Simulation summary

When IrNiGe₂ (100) [Pmn2₁, orthorhombic] (slab thickness = 5.4 Å) is calculated with DFT-PBEsol, the calculated bandgap energy is 0.00 eV. When HfTaC₂ [P4/mmm, tetragonal] is calculated with DFT-PBEsol, the average volume per atom is 11.5 Å3/atom. We ran LAK on a sheet of C [R-3m] (2 layers) (remark: doubtful) and found that its WF is 4.24 eV. Experimentally, C (monolayer graphene, P63/mmc) has a work function of 4.62 eV (monolayer, photoemission low kinetic energy cutoff). We ran PBE0@PBE on the neutral point defect Neᵢ in Cd₃S₂Se [P3m1, trigonal] (54 atoms/cell) and found that its calculated maximum bandgap in the neighbourhood of the Fermi energy is 2.380 eV and its calculated E_LUMO − E_HOMO is 2.380 eV. When the neutral point defect V_{C} in Hf₂CN [P-3m1, trigonal] (pure-element reservoirs, 36-atom supercell) is calculated with DFT (LDA), the formation enthalpy is 0.89 eV. When YNbO4 [P21/c] is calculated with SevenNet-0+D3(BJ) (machine-learned potential), the average volume per atom is 13.4 Å3/atom. Experimentally, YNbO4 (C2/c) has a volume of 12.22 Å³/atom (diffraction). We ran DFT-PBEsol on TiMo (100) [Cmmm, orthorhombic] (slab thickness = 9.4 Å) and found that its WF is 3.75 eV. We ran DFT (LDA) on PbSnSeTe (11-20) [R3m, rhombohedral] (slab thickness = 4.4 Å) and found that its CBM depth below vacuum is 3.93 eV. When YScF₆ [Fm-3m, cubic] is calculated with WC (remark: doubtful), the CBM effective mass is 1.98 m_e. We ran DFT (LDA) on wurtzite GaN (10-10) (slab thickness = 5.6 Å) (remark: doubtful: it includes the strain energy of another functional's geometry) and found that its specific surface energy is 1.86 J/m². When a 2D form of Bi₄Sb₂Te₉ is calculated with DFT-PBEsol, the a is 4.312 Å, the b is 11.40 Å and the separation of the outermost nuclei along the surface normal is 7.535 Å. When PbSbAsO₆ (11-20) [P312, trigonal] (slab thickness = 5.2 Å) is calculated with DFT-r2SCAN, the CBM depth below vacuum is 3.86 eV. When the point defect Cd_{Ga} (next to 1 Ga and 3 S) in ordered GaSe₀.₅S₀.₅ [P-6m2, hexagonal] (site fraction 1/16) is calculated with DFT-HSE06, the calculated maximum bandgap in the neighbourhood of the Fermi energy is 1.488 eV and the calculated E_LUMO − E_HOMO is 0.000 eV. When zinc-blende InN (110) (slab thickness = 14.3 Å) is calculated with DFT-PBE, the specific surface energy is 1.27 J/m². When the neutral point defect V_{Ni} in NiCu₂ [Immm, orthorhombic] (27 atoms/cell) is calculated with DFT (LDA) (remark: doubtful), the DOS near EF (about ±0.4 eV) is 0.762 states/eV per atom. We ran DFT-PBEsol on a neutral Ga interstitial in InGaN2 [P3m1] (48-atom cell) (remark: doubtful: the moment doesn't fit the electron count, so bands are partly filled on this k-mesh) and found that its net magnetic moment of the simulation cell (spin only) is 0.877 Bohr magnetons and its highest spin moment of any atom is 0.122 Bohr magnetons. We ran DFT-PBEsol on the (11-20) surface of MnCoNi [P3m1] (3.6 Å film) and found that its mean nearest-neighbour distance is 2.360 Å, its distance between the top and bottom atomic planes of the slab is 3.054 Å and its separation of the closest pair of atoms is 2.225 Å. We ran DFT-PBEsol on the point defect Sn_{In} in a sheet of InTe (site fraction 1/18) (remark: doubtful) and found that its net magnetic moment of the simulation cell (spin only) is 0.500 Bohr magnetons and its highest spin moment of any atom is 0.046 Bohr magnetons. We ran DFT-PBE on Zr₃CN₂ (10-10) [P-3m1, trigonal] (slab thickness = 11.4 Å) and found that its specific surface energy is 2.57 J/m². When PtPdSi₂ [Pmn2₁, orthorhombic] is calculated with DFT-PBE, the average volume per atom is 15.3 Å3/atom. When thortveitite-type Mg₂As₂O₇ (110) [C2/m, monoclinic] (slab thickness = 5.1 Å) is calculated with revTPSS (remark: doubtful: the cells may differ in a second way, such as a distortion that only some of them made, so their differences needn't come from the stated change), the ionization potential is 7.69 eV. We ran SevenNet-0 (machine-learned potential) on LaRhSi3 [I4mm] and found that its average volume per atom is 18.2 Å3/atom. We ran PBE+D3(BJ) on Cd₃HgZnTe₅ [Cm, monoclinic] and found that its direction-averaged hole mass mh (harmonic mean) is 0.115 m_e. When GeSiCSn [P3m1, trigonal] is calculated with rev-vdW-DF2, the DOS near EF (about ±0.2 eV) is 0.067 states/eV per atom. When a neutral Ir vacancy (next to 11 Ir and 1 Ru) in RuIr6 [C2/m] (28-atom cell, Ru-rich) is calculated with PW91 (remark: doubtful: it includes the strain energy of another functional's geometry), the formation enthalpy is 1.83 eV. We ran PBE+D3(BJ) on the neutral point defect Teᵢ in Sb₆STe₈ [P-1, triclinic] (pure-element reservoirs, 30-atom supercell) and found that its formation enthalpy is 2.22 eV. When the neutral point defect Sb_{In} in a sheet of InSbSe₃ (20 atoms/cell) is calculated with DFT-PBEsol, the DOS near EF (about ±0.4 eV) is 0.124 states/eV per atom. When the point defect Ge_{Al} (next to 8 Al, 3 Hf and 1 Nb) in HfNbAl₆ [C2/m, monoclinic] (site fraction 1/18) is calculated with DFT-PBE, the substitution energy E_sub is 0.14 eV. We ran DFT-PBEsol on WRuO4 [P-421m] and found that its a is 4.759 Å and its unit cell dimension c is 5.669 Å. We ran HSE06@PBE on LiNO3 [R-3c] and found that its calculated bandgap energy is 5.14 eV. When CsCl-type KI (110) (slab thickness = 15.4 Å) is calculated with DFT-PBE, the specific surface energy is 0.12 J/m². When KI (Fm-3m) is measured, the surface energy is 0.139 J/m² ((001) face, extrapolated to 0 K, cleavage or contact angle). When the neutral point defect V_{Hf} in HfSTe [P3m1, trigonal] (27 atoms/cell) is calculated with DFT (LDA), the DOS near EF (about ±0.4 eV) is 0.283 states/eV per atom.